[WC] L11 NiCu (R-3m), -1.6% uniaxial strain along [1-100] (remark: doubtful): density of states within about 0.2 eV of the Fermi level = 0.803 states/eV per atom
[PW91] HgZn2Sn (F-43m) (remark: doubtful: the k-mesh, or the interpolation on it, may be too coarse): density of states within about 0.2 eV of the Fermi level = 0.393 states/eV per atom
[DFT (PBE)] PtIr3Ge2Si2 (Amm2): density of states within about 0.2 eV of the Fermi level = 0.506 states/eV per atom
[DFT (PBE)] bcc Al: density of states within about 0.2 eV of the Fermi level = 0.420 states/eV per atom, mean Fermi velocity = 16.44 10⁵ m/s
[r²SCAN+rVV10] Sr2HfRuO6 (C2/m): density of states within about 0.2 eV of the Fermi level = 0.282 states/eV per atom, spin polarisation near the Fermi level = -100 %, largest spin moment on one atom = 1.486 μB
[DFT (PBEsol)] Ti7V (P-6m2), biaxially strained by +2% in the (0001) plane, cell otherwise fixed: density of states within about 0.2 eV of the Fermi level = 1.396 states/eV per atom, mean in-plane stress, positive in tension = 5.027 GPa
[revPBE] rammelsbergite (NiAs2): density of states within about 0.2 eV of the Fermi level = 0.404 states/eV per atom
[DFT (r2SCAN)] TiSi (Cmmm): density of states within about 0.2 eV of the Fermi level = 0.536 states/eV per atom
[DFT-LDA] Ga4N3Sb (P3m1), at 2 gigapascals: density of states within about 0.2 eV of the Fermi level = 0.144 states/eV per atom
[DFT (r2SCAN)] Ti3MoSi3Ge (Pm): density of states within about 0.2 eV of the Fermi level = 0.504 states/eV per atom
[DFT-LDA] HfZrCrN3 (Imm2) (remark: doubtful): density of states within about 0.2 eV of the Fermi level = 0.425 states/eV per atom
[DFT (PBE)] Nb2PtNiSi2 (R-3m), at the lattice parameters of Nb2CoNiSi2: density of states within about 0.2 eV of the Fermi level = 0.691 states/eV per atom
[DFT (PBEsol)] bcc Hf: density of states within about 0.2 eV of the Fermi level = 1.803 states/eV per atom, mean Fermi velocity = 4.015 10⁵ m/s
[DFT-LDA] ScFeGe (P-62m), -0.5% biaxial strain in the (10-10) plane: density of states within about 0.2 eV of the Fermi level = 1.139 states/eV per atom, spin polarisation near the Fermi level = -52.44 %, largest spin moment on one atom = 1.621 μB; vs experiment: unstrained ScFeGe (hexagonal Fe2P-type, P-62m): ordered moment 0.53 μB (single crystal, for Fe, 4 K, single-crystal neutron diffraction)
[DFT (PBE)] Pt3Fe2Ni (Pmm2): density of states within about 0.2 eV of the Fermi level = 0.834 states/eV per atom, spin polarisation near the Fermi level = -27.42 %, largest spin moment on one atom = 2.925 μB
[DFT-LDA] KSbO2S (P4mm) (remark: doubtful): density of states within about 0.2 eV of the Fermi level = 0.318 states/eV per atom
[revPBE+D3(BJ)] AuBiSe2 (R-3m): density of states within about 0.2 eV of the Fermi level = 0.260 states/eV per atom, mean Fermi velocity = 7.169 10⁵ m/s
[WC] Heusler Co2FeSn (Fm-3m) (remark: doubtful: the average over energy may be far from the value at the Fermi level itself, and can even change the other way): density of states within about 0.2 eV of the Fermi level = 1.389 states/eV per atom, mean Fermi velocity = 1.858 10⁵ m/s, spin polarisation near the Fermi level = -72.98 %
[DFT (PBE)] CoPd (R-3m), +2% uniaxial strain along [0001]: density of states within about 0.2 eV of the Fermi level = 1.075 states/eV per atom, mean Fermi velocity = 3.644 10⁵ m/s, spin polarisation near the Fermi level = -72.51 %, largest spin moment on one atom = 1.976 μB; vs experiment: unstrained Co0.5Pd0.5 (alloy, Fm-3m): ordered moment 1.97 μB (for Co, magnetic diffuse neutron scattering)
[optB88-vdW] AuCuSn2 (P-3m1), +3% uniaxial strain along [1-100], other dimensions held: density of states within about 0.2 eV of the Fermi level = 0.328 states/eV per atom
[DFT (PBE)] MgLaTl (P-62m), uniaxially strained by -1.6% along [11-20] (remark: doubtful): density of states within about 0.2 eV of the Fermi level = 0.267 states/eV per atom
[GFN1-xTB (tight binding)] NbWSe4 (P-6m2), biaxially strained by +3.6% in the (0001) plane, cell otherwise fixed: density of states within about 0.2 eV of the Fermi level = 0.829 states/eV per atom, energy relative to the unstrained cell = 22.83 meV/atom, mean in-plane stress, positive in tension = 5.092 GPa
[DFT (PBE)] Li3Sn2Bi2 (C2/m): density of states within about 0.2 eV of the Fermi level = 0.391 states/eV per atom
[DFT-LDA] MnCo (Pm-3m): density of states within about 0.2 eV of the Fermi level = 1.015 states/eV per atom, mean Fermi velocity = 2.947 10⁵ m/s, spin polarisation near the Fermi level = 76.22 %, shear modulus (Hill average) = 115.5 GPa, Young's modulus (Hill average) = 299.7 GPa, elastic constant C11 = 348.3 GPa